Computed values

| Crystal | Symmetry | System | measured | Method | Result |
|---|---|---|---|---|---|
| MgIrAgIn | F-43m | Pt substituting for Ag (Pt(Ag)), 1 in every 8 substituted | - | HSE06 | density of states within about 0.4 eV of the Fermi level 0.318 states/eV per atom |
| Pd2Pt5Au3Ag | Cm | - | - | r2SCAN | density of states within about 0.4 eV of the Fermi level 1.028 states/eV per atom; energy of mixing from Pd2Au8Ag and Pd2Pt8Ag in the C2/m structure 50.00 meV/atom |
| Ni8Sb | I4/mmm | neutral Ni vacancy (next to 10 Ni and 2 Sb), 27-atom cell | - | r2SCAN | density of states within about 0.4 eV of the Fermi level 1.057 states/eV per atom; spin polarisation near the Fermi level -59.23 %; net spin moment of the cell 11.39 μB; largest spin moment on one atom 0.661 μB |
| V3Cr3W2 | R-3m | - | - | r2SCAN | density of states within about 0.4 eV of the Fermi level 0.775 states/eV per atom |
| Hf2NbS3Te3 | P3m1 | Ta substituting for Nb, 1 in 4 | - | OFR2 | density of states within about 0.4 eV of the Fermi level 0.418 states/eV per atom |
| CaRh3GaGe | P-6m2 | neutral Ga-on-Ge antisite defect (Ga(Ge)), 36 atoms per supercell | - | PBEsol | density of states within about 0.4 eV of the Fermi level 0.516 states/eV per atom |
| VAl12 | Im-3 | Ge substituting for Al (Ge(Al)), 1 in every 24 substituted | - | r²SCAN-L | density of states within about 0.4 eV of the Fermi level 0.477 states/eV per atom |
| InAgAs2 | P-1 | - | - | PBEsol | density of states within about 0.4 eV of the Fermi level 0.287 states/eV per atom |
| TiNb7 | I4/mmm | - | - | v2-sregTM | density of states within about 0.4 eV of the Fermi level 1.521 states/eV per atom |
| NbWS2Te2 | - | neutral S-on-Te antisite defect (S(Te)) (next to 2 Nb and 1 W) in a sheet, 36 atoms per supercell | - | PBEsol | density of states within about 0.4 eV of the Fermi level 0.549 states/eV per atom |
| hafnium tritelluride | P21/m | - | - | optB86b-vdW | density of states within about 0.4 eV of the Fermi level 0.327 states/eV per atom |
| Ag5Al3 | I4mm | Li substituting for Ag (site 2 of 4), 5% Li | - | HISS | density of states within about 0.4 eV of the Fermi level 0.174 states/eV per atom |
| Pt7In | Fm-3m | - | - | WC | density of states within about 0.4 eV of the Fermi level 1.035 states/eV per atom |
| Fe3Si | Fm-3m | - | ordered moment 2.4 μB (for Fe) | BEEF-vdW | density of states within about 0.4 eV of the Fermi level 0.835 states/eV per atom; spin polarisation near the Fermi level -5.60 %; largest spin moment on one atom 2.545 μB |
| Ta4IrC2 | Cmcm | - | - | HSEsol | density of states within about 0.4 eV of the Fermi level 0.392 states/eV per atom |
| RhNi3Se8 | P-3m1 | neutral Se vacancy defect (Vac(Se)) (next to 2 Ni and 1 Rh), 36 atoms per supercell | - | SG4 | density of states within about 0.4 eV of the Fermi level 0.451 states/eV per atom |